Q: What does r2SCAN give for Al$_{3}$Mo$_{8}$B (P422)?
A: The cell volume per atom is 14.5 Å^3/atom.

Task: estimate the optB88-vdW result for ZnMoS4 (P2/c).
Answer: cell volume per atom 20.8 Å^3/atom

Task: estimate the SevenNet-0 (machine-learned potential) result for Pb$_{2}$Cr (I4/mmm) (remark: not the ground state).
Answer: cell volume per atom 26.3 Å^3/atom

Q: What does HISS give for La$_{2}$AsTe (P4/mmm)?
A: The cell volume per atom is 31.6 Å^3/atom.

Task: estimate the optPBE-vdW result for Ni$_{2}$LaPO (Cmcm).
Answer: cell volume per atom 14.2 Å^3/atom

Task: estimate the PBEsol result for AlCo$_{2}$Zr (I4/mmm).
Answer: cell volume per atom 13.5 Å^3/atom

Task: estimate the r2SCAN+D3(BJ) result for alpha-PtO$_{2}$ (P6$_{3}$mc) (-1% biaxial strain in the (0001) plane).
Answer: cell volume per atom 11.6 Å^3/atom

Task: estimate the r2SCAN result for Cd₅SSeTe₃ (R3m, #160) (uniaxial strain ∥ [0001]: +0.8%).
Answer: cell volume per atom 32.0 Å^3/atom

Q: What does PET-OMat-S (machine-learned potential) give for CdTe?
A: The cell volume per atom is 36.4 Å^3/atom.
As measured, it has a volume of 34.01 Å³/atom (diffraction).

Task: estimate the PBEsol result for Ti2GeO6 (P-31m).
Answer: cell volume per atom 9.8 Å^3/atom

Q: What does PBEsol give for HfZnN$_{2}$ (R-3m)?
A: The cell volume per atom is 11.0 Å^3/atom.

Q: What does rVV10+SOC give for TlMgAsCl$_{6}$ (P312)?
A: The cell volume per atom is 28.3 Å^3/atom.

Task: estimate the rev-vdW-DF2 result for TaO (R-3m).
Answer: cell volume per atom 10.9 Å^3/atom
In the lab, TaO (Fm-3m) shows a volume of 10.50 Å³/atom (diffraction).

Q: What does vdW-DF3-opt2 give for GaCuNiRh (F-43m)?
A: The cell volume per atom is 12.4 Å^3/atom.

Q: What does HSE06 give for α-Cs3Sb2Cl9 (P-3m1)?
A: The cell volume per atom is 35.2 Å^3/atom.
Measurements on Cs3Sb2Cl9 (P321) find a volume of 33.68 Å³/atom (diffraction).

Task: estimate the vdW-DF-cx result for AlRhZrCa (F-43m).
Answer: cell volume per atom 18.0 Å^3/atom

Q: What does r2SCAN give for YAcNa$_{2}$TeS$_{3}$ (Pm)?
A: The cell volume per atom is 27.1 Å^3/atom.

Task: estimate the rVV10 result for Pt2SSeTe2 (Cm).
Answer: cell volume per atom 23.1 Å^3/atom

Q: What does LDA give for Cd$_{2}$RbCsP$_{2}$ (P4mm)?
A: The cell volume per atom is 26.5 Å^3/atom.

Q: What does LDA give for SiC (Cmmm) (at 6 GPa)?
A: The cell volume per atom is 13.5 Å^3/atom.
Measurements on SiC (51-layer polytype, R3m) at ambient pressure find a volume of 10.34 Å³/atom (diffraction).

Q: What does PBEsol give for Na2CuPS4 (I-4)?
A: The cell volume per atom is 20.5 Å^3/atom.

Task: estimate the PET-OMat-S (machine-learned potential) result for GaIn$_{2}$As$_{3}$ (I-4m2).
Answer: cell volume per atom 27.7 Å^3/atom

Q: What does r2SCAN give for AuFe2Zn (P4/mmm)?
A: The cell volume per atom is 13.8 Å^3/atom.

Task: estimate the PBEsol result for ScNaS$_{2}$O$_{8}$ (P-3m1).
Answer: cell volume per atom 13.2 Å^3/atom

Q: What does GFN1-xTB (tight binding) give for GeSi$_{2}$ (P-3m1) (-3% biaxial strain in the (0001) plane)?
A: The cell volume per atom is 21.9 Å^3/atom.

Task: estimate the HSE06 result for Au$_{3}$AsTe$_{4}$ (I-42m) (+1.5% biaxial strain in the (001) plane).
Answer: cell volume per atom 30.7 Å^3/atom

Q: What does PBEsol give for SnNi$_{5}$ (Cmmm)?
A: The cell volume per atom is 11.7 Å^3/atom.

Q: What does HSE06 give for ScSbS$_{2}$ (P1)?
A: The cell volume per atom is 25.3 Å^3/atom.

Task: estimate the OFR2 result for Sn$_{3}$C (P6$_{3}$mc).
Answer: cell volume per atom 23.4 Å^3/atom

Q: What does r2SCAN give for MgPb$_{4}$S$_{3}$Se$_{2}$ (I4mm)?
A: The cell volume per atom is 26.4 Å^3/atom.

Q: What does PBEsol give for TaTiC$_{2}$ (P-3m1)?
A: The cell volume per atom is 10.5 Å^3/atom.

Task: estimate the HSE06 result for YLiS$_{2}$ (P-3m1).
Answer: cell volume per atom 20.6 Å^3/atom